Calculated properties

Formula & Symmetry & System & Method & Remark & Calculated electronic band gap [eV] & measured \\
\hline
Fe2Ni & P-3m1 & -1% biaxial strain in the (11-20) plane & DFT-LDA & - & 0.00 & - \\
tetragonal Pd$_{3}$ScMg$_{2}$ & No. 123 & - & HSE06 hybrid DFT & - & 0.00 & - \\
C18H4I4N4S4 & P-1 & at 2 GPa & HSE06+D3 & - & 2.07 & - \\
triclinic Ga$_{2}$Zn$_{3}$CdAg$_{2}$S$_{8}$ & No. 1 & -1.5% strain applied along the [010] axis & vdW-DF-cx & - & 1.60 & - \\
cubic GaVF$_{3}$ & No. 221 & (001) in-plane biaxial strain of +2% & r2SCAN0 & doubtful & 2.96 & - \\
trigonal Tl$_{3}$ClBr$_{2}$ & No. 164 & - & HSEsol+SOC & - & 2.37 & - \\
triclinic C$_{7}$H$_{3}$ClN$_{2}$O$_{2}$ & No. 2 & pressurized to 3 GPa & DSH & - & 4.88 & - \\
triclinic SnHg$_{2}$GeSb$_{3}$P & No. 1 & in the unit cell of Hg$_{2}$SnGeAs$_{3}$P & DFT-LDA & - & 0.00 & - \\
Hf3Zr3RuSb2 & P-62m & - & HSE06 hybrid DFT & - & 0.00 & - \\
SrMnO3 & R-3c & - & HSE06 hybrid DFT & not the ground state & 0.63 & SrMnO3 (4H hexagonal perovskite, P63/mmc): band gap = 2.5 eV (film, UV-Vis transmission) \\
C₁₂H₈AgN₅O₃ & C2, No. 5 & - & HISS+SOC & - & 3.80 & - \\
monoclinic CdNa$_{2}$SiSeS$_{3}$ & No. 8 & - & SOGGA11-X & - & 5.10 & - \\
rhombohedral CuAuF$_{6}$ & No. 148 & - & DFT-LDA & doubtful: the gap is so narrow that the bands may be crossed or inverted & 0.10 & - \\
LaFe4Al8 & I4/mmm & at 5 GPa & HISS & - & 0.00 & - \\
tetragonal PZO & No. 87 & pressurized to 5 GPa & HSE06 hybrid DFT & - & 2.95 & - \\
triclinic AlKSeS & No. 2 & P$\bar{1}$-ordered, unlike-pair fraction 43% & PBE0 & - & 4.67 & - \\
Ba2SbSiAs & P21/m & - & HSE06 hybrid DFT & - & 0.00 & - \\
rhombohedral LaF$_{2}$I & No. 166 & (0001) in-plane biaxial strain of +3% & HSE06+D3 & - & 5.00 & - \\
pyrite-type lead dioxide & No. 205 & (001) in-plane biaxial strain of -0.5% & HSEsol & - & 0.00 & unstrained PbO2 (β, P42/mnm): optical gap = 1.7 eV \\
Fe2InSi & P4/mmm & spins ferromagnetic & vdW-DF-cx & - & 0.00 & - \\
trigonal Cu$_{5}$AgRu$_{2}$ & No. 156 & uniaxially strained by +3% along [0001], zero transverse strain & LAK & - & 0.00 & - \\
AuNi2Sn2 & Pmma & - & DFT (PBEsol) & - & 0.00 & - \\
Cd3PbSeTe3 & P3m1 & on the lattice of Cd3HgSeTe3 & evGW0@r2SCAN & - & 1.41 & - \\
orthorhombic Co$_{2}$MnB$_{4}$ & No. 71 & - & PBEsol+DMFT & - & 0.00 & - \\